Calculated properties

formula & space group & system & functional & calculated bandgap [eV] & observed \\
\hline
2H-tungsten diselenide & - & -1.6% biaxial strain parallel to (0001) & GW (G0W0 from PBE) & 1.19 & unstrained WSe2 (layer-type, P63/mmc): band gap 1.2 eV \\
InGa$_3$As$_4$ & Amm2 & - & r2SCAN & 0.39 & In0.25Ga0.75As (alloy, F-43m): band gap 1.18 eV (film, strained on GaAs, optical measurement) \\
SrHfZn$_2$ & P4/mmm & - & PBEsol & 0.00 & - \\
RbCaF$_3$ (rubidium calcium fluoride) & Pm$\bar{3}$m & - & GW (G0W0 from PBEsol) & 10.15 & band gap 10.9 eV \\
NaLi$_2$H$_3$ & P$\bar{3}$m1 & +2% uniaxial strain parallel to [11$\bar{2}$0] & HSE06 & 4.72 & - \\
In$_2$PSb & P4/mmm & - & revPBE & 0.00 & - \\
SiC (silicon carbide) & P3m1 & - & HSE06@PBE & 2.66 & SiC (α (hexagonal), P63mc): band gap 3.0 eV \\
HBr phase III & Cmc21 & - & LDA & 4.25 & - \\
Sc$_3$GaN$_4$ & Pmmm & - & PBEsol & 0.41 & - \\
TaNb$_2$Ru$_9$ & P4/mmm & -2.4% axial strain along [110] at fixed cross-section & LDA & 0.00 & - \\
Al$_2$GaInP$_4$ & Pm, No. 6 & -1.5% strain applied along the [010] axis & HSE06@PBE & 2.20 & - \\
Ag$_3$CuNi$_2$Sn$_2$ & P$\bar{4}$m2 & -0.8% uniaxial strain parallel to [100] & LDA & 0.00 & - \\
rock-salt CsCl & Fm-3m & +2% biaxial strain in the (001) plane & PBEsol+SOC & 4.73 & unstrained CsCl (Pm-3m): band gap 8.3 eV \\
AlN (aluminum nitride) & - & - & GW (G0W0 from PBE) & 5.64 & band gap 6.2 eV (2H, 300 K) \\
cubic SrTiO3 & Pm-3m & +1% biaxial strain in the (001) plane, other dimensions held & GW (G0W0 from PBE) & 3.10 & unstrained SrTiO3 (perovskite, Pm-3m): band gap 3.3 eV \\
MnBi$_2$Se$_2$Te$_2$ & R3m & - & rev-vdW-DF2 & 0.53 & - \\
CdNiO2 & P3m1 & on the lattice of CdZnO2 & PBEsol & 0.00 & - \\
Hf3Ru3BiAs2 & P3 & +4.5% biaxial strain in the (0001) plane & PBE & 0.00 & - \\
K$_2$SeBr$_6$ (potassium hexabromoselenate) & Fm$\bar{3}$m & +2% uniaxial strain parallel to [111] & HSE06@PBE & 2.45 & - \\
GaAl$_2$N$_3$ & P3m1 & +3% uniaxial strain parallel to [0001] & GW (G0W0 from PBE) & 3.86 & GaAl2N3 (alloy, P63mc): band gap 4.87 eV (film, optical transmittance and reflectance) \\
alpha-quartz SiO2 & P3221 & -0.75% biaxial strain in the (11-20) plane & PBE+D3(BJ) & 5.86 & unstrained SiO2 (α-quartz, P3121): band gap 8.9 eV \\
cubic perovskite barium zirconate & - & initial space group Amm2 & HSE06@PBE & 5.05 & band gap 5.0 eV (perovskite, powder, optical spectroscopy) \\
GaBP2 & P3m1 & -1% uniaxial strain along [0001] & HSE06@PBE & 1.12 & - \\
half-Heusler titanium cobalt antimonide & - & -3% biaxial strain parallel to (111) & HSE06 & 1.36 & - \\
MgCd$_3$S$_2$Se$_2$ & P3m1 & - & PBEsol & 0.85 & - \\
SnS (tin monosulfide) & Pnma & +3% biaxial strain parallel to (100) & LDA & 0.83 & unstrained SnS (herzenbergite, Pnma): band gap 1.1 eV (indirect) \\
tetragonal WSi2 & I4/mmm & -2.4% uniaxial strain along [001] & r²SCAN+SOC & 0.00 & WSi2 (hexagonal, P6222): band gap 0.4 eV (film, resistivity vs temperature) \\
InGa$_2$AlO$_6$ & Cm & +0.8% biaxial strain parallel to (001) & PBE & 2.33 & - \\
Cd4CuGaO6 & P2/m & - & LDA & 0.00 & - \\
SrAl$_2$PbO$_6$ & I$\bar{4}$2m & - & AM05 & 0.00 & - \\
ScAgF$_4$ & R$\bar{3}$m & - & mBJ & 3.50 & - \\
IrPt & R$\bar{3}$m & (10$\bar{1}$0) in-plane biaxial strain of +3%, no out-of-plane cell relaxation & PBEsol & 0.00 & - \\